Calculated properties

Formula & Symmetry & Case & Theory & Result & measured \\
\hline
TaTiHfNb$_3$Si$_4$ & Pm, no. 6 & - & PBEsol & electronic DOS in a window of about ±0.4 eV centered on the Fermi energy 0.392 states/eV per atom; Hill shear modulus 128.5 GPa; E$_{VRH}$ 315.4 GPa; maximum phonon frequency at Γ (simulation cell) 477.0 cm⁻¹; excess enthalpy over a mechanical mixture of P4/m TaTiNb$_4$Si$_4$ and P4/m TaTiHf$_4$Si$_4$ -11.54 meV per atom; Voigt-Reuss-Hill Poisson ratio ν$_{VRH}$ 0.228 & - \\
La$_4$Ru$_4$Si$_3$Ge & I4mm, no. 107 & - & PBEsol & electronic DOS in a window of about ±0.4 eV centered on the Fermi energy 0.694 states/eV per atom; Hill shear modulus 41.35 GPa; E$_{VRH}$ 105.5 GPa; maximum phonon frequency at Γ (simulation cell) 357.2 cm⁻¹; excess enthalpy over a mechanical mixture of P4/nmm LaRuGe and P4/nmm LaRuSi 0.325 meV per atom; Voigt-Reuss-Hill Poisson ratio ν$_{VRH}$ 0.276 & - \\
TaN & P6$_3$/mmc, no. 194 & - & r2SCAN & electronic DOS in a window of about ±0.4 eV centered on the Fermi energy 0.258 states/eV per atom; maximum phonon frequency at Γ (simulation cell) 602.0 cm⁻¹ & - \\
MoPt$_3$ & P6$_3$/mmc, no. 194 & - & r²SCAN-L & electronic DOS in a window of about ±0.4 eV centered on the Fermi energy 0.810 states/eV per atom & - \\
Sr$_9$Te$_2$Se & C2/m, no. 12 & on the lattice of Ba9Te2Se & r2SCAN & electronic DOS in a window of about ±0.4 eV centered on the Fermi energy 0.901 states/eV per atom & - \\
Nb4S3Se5 & P3m1 & - & LDA & electronic DOS in a window of about ±0.4 eV centered on the Fermi energy 0.742 states/eV per atom & - \\
TaVPt$_2$ & P4/mmm, no. 123 & - & PBEsol & electronic DOS in a window of about ±0.4 eV centered on the Fermi energy 0.738 states/eV per atom; maximum phonon frequency at Γ (simulation cell) 258.5 cm⁻¹; excess enthalpy over a mechanical mixture of P4/mmm VPt and P4/mmm TaPt -8.166 meV per atom & - \\
Pd$_2$CuSn$_2$ & C2/m, no. 12 & - & rev-vdW-DF2 & electronic DOS in a window of about ±0.4 eV centered on the Fermi energy 0.291 states/eV per atom & - \\
TiZr5N6 & P4/mmm & - & r2SCAN & electronic DOS in a window of about ±0.4 eV centered on the Fermi energy 0.355 states/eV per atom & - \\
Ta3AlC2 & P63/mmc & at 8 GPa & LDA & electronic DOS in a window of about ±0.4 eV centered on the Fermi energy 0.178 states/eV per atom & - \\
TaVSn$_2$ & I4mm, no. 107 & - & PBEsol & electronic DOS in a window of about ±0.4 eV centered on the Fermi energy 0.794 states/eV per atom; maximum phonon frequency at Γ (simulation cell) 265.6 cm⁻¹; excess enthalpy over a mechanical mixture of I4/mmm VSn and I4/mmm TaSn 16.69 meV per atom & - \\
TaVCu6Zn4 & I4/mmm & at 10 GPa & SOGGA & electronic DOS in a window of about ±0.4 eV centered on the Fermi energy 0.464 states/eV per atom & - \\
In$_5$N$_2$PAs$_2$ & Imm2, no. 44 & - & r²SCAN+SOC & electronic DOS in a window of about ±0.4 eV centered on the Fermi energy 0.035 states/eV per atom & - \\
ZrVC & I$\bar{4}$2d, no. 122 & - & HSE12s & electronic DOS in a window of about ±0.4 eV centered on the Fermi energy 0.454 states/eV per atom & - \\
Ni$_2$CuAl$_3$ & P2/m, no. 10 & - & PBEsol & electronic DOS in a window of about ±0.4 eV centered on the Fermi energy 0.305 states/eV per atom & - \\
Ba$_2$Sc$_2$AsP & Imma, no. 74 & - & PBEsol & electronic DOS in a window of about ±0.4 eV centered on the Fermi energy 1.060 states/eV per atom; Hill shear modulus 13.53 GPa; E$_{VRH}$ 34.37 GPa; maximum phonon frequency at Γ (simulation cell) 301.5 cm⁻¹; excess enthalpy over a mechanical mixture of P4/nmm BaScAs and P4/nmm BaScP 2.224 meV per atom; Voigt-Reuss-Hill Poisson ratio ν$_{VRH}$ 0.270 & - \\
CaIrFeGe$_2$ & F222, no. 22 & - & r2SCAN & electronic DOS in a window of about ±0.4 eV centered on the Fermi energy 0.542 states/eV per atom; spin polarization near the Fermi level -11.99 %; highest spin moment of any atom 2.816 Bohr magnetons & - \\
Sc2Au2CuAg & I4/mmm & - & PBEsol & electronic DOS in a window of about ±0.4 eV centered on the Fermi energy 0.366 states/eV per atom; Hill shear modulus 46.14 GPa; E$_{VRH}$ 123.2 GPa; maximum phonon frequency at Γ (simulation cell) 250.2 cm⁻¹; excess enthalpy over a mechanical mixture of P4/mmm ScAuAg and P4/mmm ScAuCu 12.94 meV per atom; Voigt-Reuss-Hill Poisson ratio ν$_{VRH}$ 0.335 & - \\
Y$_3$AgAu$_2$Cu$_3$In$_3$ & Imm2, no. 44 & - & PBEsol & electronic DOS in a window of about ±0.4 eV centered on the Fermi energy 0.378 states/eV per atom; Hill shear modulus 29.16 GPa; E$_{VRH}$ 79.63 GPa; maximum phonon frequency at Γ (simulation cell) 178.3 cm⁻¹; excess enthalpy over a mechanical mixture of F$\bar{4}$3m YAgCuIn and F$\bar{4}$3m YAuCuIn -0.464 meV per atom; Voigt-Reuss-Hill Poisson ratio ν$_{VRH}$ 0.365 & - \\
WMo & P21/m & - & HSE06 & electronic DOS in a window of about ±0.4 eV centered on the Fermi energy 0.424 states/eV per atom & - \\
Mg$_2$PtAuSb$_2$ & P$\bar{4}$m2, no. 115 & - & LDA & electronic DOS in a window of about ±0.4 eV centered on the Fermi energy 0.224 states/eV per atom; excess enthalpy over a mechanical mixture of F$\bar{4}$3m MgPtSb and F$\bar{4}$3m MgAuSb -30.86 meV per atom & - \\
Cu$_5$Sn & C2/m, no. 12 & - & PBEsol & electronic DOS in a window of about ±0.4 eV centered on the Fermi energy 0.289 states/eV per atom & - \\
Zr$_2$AgAl & Cmmm, no. 65 & - & HSE03 & electronic DOS in a window of about ±0.4 eV centered on the Fermi energy 0.690 states/eV per atom & - \\
Ta$_3$Mo$_3$Al$_2$C$_4$ & P$\bar{3}$m1, no. 164 & - & HISS & electronic DOS in a window of about ±0.4 eV centered on the Fermi energy 0.334 states/eV per atom & - \\
Fe$_6$Co$_4$NiPt & C2/m, no. 12 & - & PBEsol & electronic DOS in a window of about ±0.4 eV centered on the Fermi energy 0.981 states/eV per atom; spin polarization near the Fermi level -60.81 %; Hill shear modulus 50.92 GPa; E$_{VRH}$ 140.9 GPa; highest spin moment of any atom 2.762 Bohr magnetons; Voigt-Reuss-Hill Poisson ratio ν$_{VRH}$ 0.383 & - \\
Ge$_3$Sn$_4$ & R3m, no. 160 & - & PBEsol & electronic DOS in a window of about ±0.4 eV centered on the Fermi energy 0.116 states/eV per atom & - \\
fct FePt & - & - & BEEF-vdW & electronic DOS in a window of about ±0.4 eV centered on the Fermi energy 0.749 states/eV per atom; spin polarization near the Fermi level -49.43 %; highest spin moment of any atom 2.981 Bohr magnetons & ordered moment = 2.8 μB (for Fe, by neutron diffraction, on a bulk sample) \\
WCo & Pmma, no. 51 & - & HISS & electronic DOS in a window of about ±0.4 eV centered on the Fermi energy 0.580 states/eV per atom; maximum phonon frequency at Γ (simulation cell) 272.3 cm⁻¹ & - \\
L12 Ni$_3$Ge & Pm$\bar{3}$m, no. 221 & - & PBEsol & electronic DOS in a window of about ±0.4 eV centered on the Fermi energy 0.675 states/eV per atom & - \\
Fe$_2$Co$_2$NiPt$_3$ & Fmmm, no. 69 & - & MVS & electronic DOS in a window of about ±0.4 eV centered on the Fermi energy 0.655 states/eV per atom; spin polarization near the Fermi level -62.39 %; highest spin moment of any atom 3.222 Bohr magnetons & - \\
Co$_3$PtSi$_8$ & Pm$\bar{3}$m, no. 221 & - & PBEsol & electronic DOS in a window of about ±0.4 eV centered on the Fermi energy 0.316 states/eV per atom; maximum phonon frequency at Γ (simulation cell) 456.0 cm⁻¹ & - \\
Ta$_8$AlGaGe$_2$ & P422, no. 89 & - & HSE06 & electronic DOS in a window of about ±0.4 eV centered on the Fermi energy 0.431 states/eV per atom; Hill shear modulus 125.6 GPa; E$_{VRH}$ 314.4 GPa; maximum phonon frequency at Γ (simulation cell) 427.8 cm⁻¹; excess enthalpy over a mechanical mixture of I422 Ta$_4$AlGe and I422 Ta$_4$GaGe -0.381 meV per atom; Voigt-Reuss-Hill Poisson ratio ν$_{VRH}$ 0.252 & - \\